We ran RPBE on CsCl-type nickel monoaluminide (on the lattice of RuAl) and found that its density of states within about 0.2 eV of the Fermi energy is 0.481 states/eV per atom and its maximum site-projected spin moment is 0.000 μ_B.
When hexagonal MnRh3B2C2 [P-6m2, No. 187] (+2.4% uniaxial strain along [0001]) is calculated with PBE, the density of states within about 0.2 eV of the Fermi energy is 0.282 states/eV per atom.
When orthorhombic MoGeSi [Cmcm, No. 63] (+2% biaxial strain in the (010) plane, other dimensions held) is calculated with LDA (remark: doubtful), the density of states within about 0.2 eV of the Fermi energy is 0.156 states/eV per atom.
When cubic Pt-Cu compound PtCu3 [Pm-3m, No. 221] is calculated with LDA, the density of states within about 0.2 eV of the Fermi energy is 0.425 states/eV per atom.
When trigonal TaWS2Se2 [P3m1, No. 156] (-4.5% biaxial strain in the (0001) plane, other dimensions held) is calculated with LDA, the density of states within about 0.2 eV of the Fermi energy is 0.520 states/eV per atom.
When cubic niobium aluminum antimonide Nb6AlSb [Pm-3, No. 200] is calculated with PBEsol, the density of states within about 0.2 eV of the Fermi energy is 1.329 states/eV per atom.
We ran TPSS on hexagonal ordered Ta0.8Nb0.2N [P-6m2, No. 187] and found that its density of states within about 0.2 eV of the Fermi energy is 0.035 states/eV per atom.
When Hf2Mo2CN [Cmmm] (+3% biaxial strain in the (010) plane, other dimensions held) is calculated with PBEsol, the density of states within about 0.2 eV of the Fermi energy is 0.661 states/eV per atom, the strain energy is 43.72 meV/atom and the average of the two in-plane principal stresses (tension taken as positive) is 15.85 GPa.
When tetragonal Ni-Cu-Al compound Ni2CuAl3 [P4mm, No. 99] (+0.8% uniaxial strain along [001]) is calculated with PW91, the density of states within about 0.2 eV of the Fermi energy is 0.353 states/eV per atom, the strain energy is 0.319 meV/atom and the uniaxial stress (+ tensile, − compressive) is 1.011 GPa.
We ran LAK on tetragonal Ti-Ru-Ir-Al compound Ti2Ru4IrAl3 [P4mm, No. 99] (remark: doubtful: the k-mesh, or the interpolation on it, may be too coarse) and found that its density of states within about 0.2 eV of the Fermi energy is 0.439 states/eV per atom.
When cubic calcium ruthenium trioxide [Pm-3m, No. 221] is calculated with PBEsol, the density of states within about 0.2 eV of the Fermi energy is 0.551 states/eV per atom, the spin polarization near the Fermi level is 8.21 % and the maximum site-projected spin moment is 0.808 μ_B.
When monoclinic W-Mo-Ru-Co compound WMoRu3Co3 [Pm, No. 6] is calculated with r2SCAN, the density of states within about 0.2 eV of the Fermi energy is 0.601 states/eV per atom.
When rhombohedral zirconium tungsten titanium carbide ZrW3TiC5 [R3m, No. 160] (-2.4% biaxial strain in the (0001) plane) is calculated with PBE, the density of states within about 0.2 eV of the Fermi energy is 0.399 states/eV per atom.
We ran LDA on rock-salt ZrN [Fm-3m] (+3% biaxial strain in the (001) plane) and found that its density of states within about 0.2 eV of the Fermi energy is 0.331 states/eV per atom, its Fermi velocity averaged over the Fermi surface is 10.05 10⁵ m/s, its strain energy is 39.06 meV/atom and its average of the two in-plane principal stresses (tension taken as positive) is 16.86 GPa.
We ran r2SCAN on hexagonal niobium tungsten telluride NbWTe4 [P-6m2, No. 187] and found that its density of states within about 0.2 eV of the Fermi energy is 0.513 states/eV per atom.
We ran WC on Ni3Sn-type Ti3In (remark: doubtful) and found that its density of states within about 0.2 eV of the Fermi energy is 0.882 states/eV per atom.
When rhombohedral titanium molybdenum carbide Ti2Mo2C3 [R3m, No. 160] (+1% biaxial strain in the (0001) plane) is calculated with PBEsol, the density of states within about 0.2 eV of the Fermi energy is 0.559 states/eV per atom, the strain energy is 3.682 meV/atom and the average of the two in-plane principal stresses (tension taken as positive) is 5.259 GPa.
In the lab, HgTe (F-43m) shows a shear modulus of 14.7 GPa and a Young's modulus of 39.4 GPa (290 K, Hill average from single-crystal stiffnesses). When rock-salt HgTe [Fm-3m] is calculated with r2SCAN, the density of states within about 0.2 eV of the Fermi energy is 0.583 states/eV per atom, the Fermi velocity averaged over the Fermi surface is 7.728 10⁵ m/s, the G_Hill is 17.71 GPa, the Hill-averaged Young's modulus is 47.86 GPa, the C11 is 80.69 GPa and the C12 is 40.00 GPa.
When orthorhombic Mn-Fe-Pt-Pd compound MnFePtPd5 [Pmmm, No. 47] is calculated with LDA, the density of states within about 0.2 eV of the Fermi energy is 0.728 states/eV per atom, the spin polarization near the Fermi level is -7.08 % and the maximum site-projected spin moment is 3.849 μ_B.
When monoclinic InGa3N2As2 [Pm, No. 6] is calculated with PBEsol, the density of states within about 0.2 eV of the Fermi energy is 0.126 states/eV per atom.
When tetragonal Ag-Cu-In compound AgCuIn4 [I422, No. 97] (+3% uniaxial strain along [001], other dimensions held) is calculated with PBEsol, the density of states within about 0.2 eV of the Fermi energy is 0.402 states/eV per atom and the uniaxial stress (+ tensile, − compressive) is 1.999 GPa.
We ran LAK on hexagonal tantalum tungsten sulfide TaWS4 [P-6m2, No. 187] and found that its density of states within about 0.2 eV of the Fermi energy is 0.361 states/eV per atom.
When orthorhombic TiTaGe2Si2 [F222, No. 22] (-1.5% uniaxial strain along [100]) is calculated with r2SCAN+rVV10, the density of states within about 0.2 eV of the Fermi energy is 0.262 states/eV per atom.
In experiments on Fe3N (P6322), the ordered moment is 2 μB (powder, for Fe, SQUID magnetometry). We ran PBEsol on epsilon-triiron nitride and found that its density of states within about 0.2 eV of the Fermi energy is 0.865 states/eV per atom, its spin polarization near the Fermi level is -34.90 % and its maximum site-projected spin moment is 1.948 μ_B.